{"formula": "Mg2SiO4", "sg": "P-3m1", "case": "Ru substituting for Mg (site 1 of 2), 1 in 8", "xc": "vdW-DF3-opt1", "substitution energy [eV]": 6.59}
{"formula": "hexagonal HgO", "case": "substitutional Be on the Hg site, x_Be = 8.33%", "measured": "undoped HgO (Pnma): band gap = 1.9 eV (powder)", "xc": "DD-r2SCANH", "calculated widest gap near the Fermi level [eV]": 2.529, "calculated gap between filled and empty levels [eV]": 2.529}
{"formula": "Y2IrAl3", "sg": "P63/mmc", "case": "Sc substituting for Y, 1 in 12", "xc": "HSEsol", "density of states within about 0.4 eV of the Fermi level [states/eV per atom]": 0.293}
{"formula": "NbRhSb(110) slab", "sg": "F-43m, cubic", "case": "thickness t = 4.3 Å", "xc": "PBEsol+DMFT", "largest lasting moment of a d shell in the paramagnet [μB]": 0.421, "largest instantaneous moment of a d shell [μB]": 1.810, "mass enhancement of the quasiparticles": 1.301}
{"formula": "Y2CoNiB2N2", "sg": "P-4m2", "case": "neutral Co-on-N antisite, 32-atom cell, from the pure elements", "xc": "PBEsol", "defect formation energy [eV]": 5.44}
{"formula": "TiNbW4N6", "sg": "Pmm2, orthorhombic", "xc": "r2SCAN", "density of states within about 0.4 eV of the Fermi level [states/eV per atom]": 0.414}
{"formula": "L12 TiIr3(311) slab", "sg": "Pm-3m, cubic", "case": "thickness t = 5.8 Å", "xc": "r2SCAN", "density of states within about 0.2 eV of the Fermi level [states/eV per atom]": 0.851}
{"formula": "Nb2MoGa2", "sg": "P4/mbm, tetragonal", "case": "neutral H at an interstitial site, 30-atom supercell", "xc": "r2SCAN+D3(BJ)-ATM", "density of states within about 0.4 eV of the Fermi level [states/eV per atom]": 0.412}
{"formula": "ordered Sr0.5Ca0.5Te2", "sg": "P4/nbm, tetragonal", "xc": "vdW-DF2", "energy of formation [eV per atom]": -1.13}
{"formula": "MoRuAl4", "sg": "Cmmm, orthorhombic", "case": "substitutional Si on the Al site (next to 9 Al, 2 Mo and 3 Ru), substituted fraction x = 1/24", "xc": "PBEsol", "density of states within about 0.4 eV of the Fermi level [states/eV per atom]": 0.813}
{"formula": "Ta15Sc2Nb13C15", "sg": "Cm", "case": "far pair", "xc": "r2SCAN", "remark": "doubtful: the reference from which the result counts may be unsound", "interaction energy of the pair (negative for attraction) [eV]": -0.076}
{"formula": "Au2SnBi", "sg": "Pmmn", "xc": "r2SCAN+SOC", "calculated band gap [eV]": 0.00}
{"formula": "AuGaTe2", "sg": "Ibam, orthorhombic", "case": "nanosheet, 2-layer", "xc": "SCAN", "ionization potential [eV]": 5.21}
{"formula": "ordered W1.5Mo0.5Cr", "sg": "P4/mmm, tetragonal", "xc": "PET-OMat-S (machine-learned potential)", "energy of formation [eV per atom]": 0.04}
{"formula": "Y6ZnTe2", "sg": "P-62m, hexagonal", "case": "substitutional S on the Te site, substituted fraction x = 1/6", "xc": "r2SCAN", "density of states within about 0.4 eV of the Fermi level [states/eV per atom]": 1.151}
{"formula": "Ag2GeS3", "sg": "Cmc21", "case": "Cd substituting for Ag, 25% Cd", "measured": "Ag2GeS3 (Cmc21): optical gap = 2.04 eV (extrapolated as for an indirect gap, at an unstated temperature, by diffuse reflectance, on a polycrystalline sample)", "xc": "r2SCAN+rVV10", "calculated widest gap near the Fermi level [eV]": 1.230, "calculated gap between filled and empty levels [eV]": 0.000}
{"formula": "Rh3NiAl6", "sg": "P3m1", "case": "neutral Rh vacancy (site 2 of 3), 30-atom cell", "xc": "HSE06", "density of states within about 0.4 eV of the Fermi level [states/eV per atom]": 0.366}
{"formula": "Ti3Al2", "sg": "R-3m, rhombohedral", "case": "neutral C at an interstitial site, 35-atom supercell", "xc": "r2SCAN", "largest shift of a host atom [Å]": 0.296}
{"formula": "Ca2ScAg3", "sg": "P4/mmm, tetragonal", "xc": "HSE12s", "density of states within about 0.4 eV of the Fermi level [states/eV per atom]": 0.619, "shear modulus (Hill average) [GPa]": 16.37, "Young's modulus (Hill average) [GPa]": 43.66, "elastic constant C11 [GPa]": 58.86, "elastic constant C12 [GPa]": 39.88, "elastic constant C13 [GPa]": 31.27}
{"formula": "Mg4ScSe5", "sg": "I4/mmm", "case": "(100) surface, 7.7 Å film", "xc": "MGGAC", "work function [eV]": 3.09}
{"formula": "MgPd5Al4(110) slab", "sg": "P4/mmm, tetragonal", "case": "thickness t = 8.6 Å", "xc": "r2SCAN+SOC", "density of states within about 0.2 eV of the Fermi level [states/eV per atom]": 0.385}
{"formula": "Rh8Ni(110) slab", "sg": "I4/mmm, tetragonal", "case": "thickness t = 16.9 Å", "xc": "HSE03", "density of states within about 0.2 eV of the Fermi level [states/eV per atom]": 1.188}
{"formula": "Ir5Pt(010) slab", "sg": "Cmmm, orthorhombic", "case": "thickness t = 11.6 Å", "xc": "r2SCAN+SOC", "work function [eV]": 5.62}
{"formula": "Ti3Zn3N", "sg": "Fd-3m", "case": "In substituting for Zn (6-fold site), 1 in 12", "xc": "r2SCAN+rVV10", "density of states within about 0.4 eV of the Fermi level [states/eV per atom]": 0.661}